Calculated properties

* LiMg$_{3}$Zr$_{4}$N$_{8}$ (space group P-4m2): r²SCAN volume per atom 11.4 Å^3/atom
* CaCo$_{3}$As$_{8}$O$_{16}$ (space group P-4n2): r2SCAN+U volume per atom 14.8 Å^3/atom
* Ni26Rh2Pd6Pt43Zn (space group P3): r²SCAN volume per atom 14.0 Å^3/atom
* LaReO$_{4}$(CO$_{3}$) (space group P2$_{1}$): r2SCAN+rVV10 volume per atom 14.8 Å^3/atom
* rhombohedral Zn$_{2}$GeO$_{4}$: r2SCAN+rVV10 volume per atom 13.2 Å^3/atom; vs experimental value: volume = 13.41 Å³/atom (diffraction)
* La$_{4}$Pd$_{3}$O$_{10}$ (space group C2/m): r²SCAN volume per atom 14.6 Å^3/atom
* IrTa2O6 (space group P42/mnm): r²SCAN volume per atom 11.5 Å^3/atom
* ScNb$_{4}$Ge$_{3}$ (space group I4/mcm): r²SCAN volume per atom 16.9 Å^3/atom